Calculated properties

L12 ZrPt₃
functional: optB88-vdW
mean atomic volume: 16.6 A^3/atom
expt.: volume = 15.88 Å³/atom (diffraction)

Rb₂MnCl₅Br in I4mm
functional: MACE-MPA-0 (machine-learned potential)
mean atomic volume: 29.5 A^3/atom

BaPdO₃ in P6₃mc, -1.2% [112̄0] uniaxial strain
functional: PET-OMat-S (machine-learned potential)
mean atomic volume: 15.7 A^3/atom

ordered FeSn₀.₅Ge₀.₅ in P4/mmm
functional: PET-OMat-S (machine-learned potential)
mean atomic volume: 13.8 A^3/atom

CaCu in Cmcm
functional: SevenNet-0 (machine-learned potential)
mean atomic volume: 23.8 A^3/atom

Li₂NbPO₆ in R3̄
functional: SevenNet-0 (machine-learned potential)
mean atomic volume: 9.2 A^3/atom

ZrZn₅ in Cmmm
functional: DFT-r2SCAN
mean atomic volume: 15.6 A^3/atom

ordered ZnSe₀.₅S₀.₂₅Te₀.₂₅ in I4̄2m
functional: vdW-DF3-opt1
mean atomic volume: 22.9 A^3/atom

SrAuZnSi₂ in F222
functional: DFT-PBEsol
mean atomic volume: 18.8 A^3/atom

TaNi₆Zn in P6̄m2
functional: DFT-PBEsol
mean atomic volume: 11.4 A^3/atom

ordered Hg₀.₂Zn₀.₈Te in R3m, under an applied pressure of 0.5 GPa
functional: Stillinger-Weber (force field)
mean atomic volume: 29.1 A^3/atom

KNaHgTe₂ in I4̄m2
functional: WC
mean atomic volume: 32.1 A^3/atom

Hf₄CN₃ in Cmmm
functional: PET-OMAD-S (machine-learned potential)
mean atomic volume: 11.6 A^3/atom

TaRu₅ in P6̄2m
functional: DFT-HSE06
mean atomic volume: 14.0 A^3/atom

InBiO₄ in Cmcm
functional: DFT-HSE06
mean atomic volume: 15.4 A^3/atom

RhPd in P3̄m1
functional: rSCAN
mean atomic volume: 14.5 A^3/atom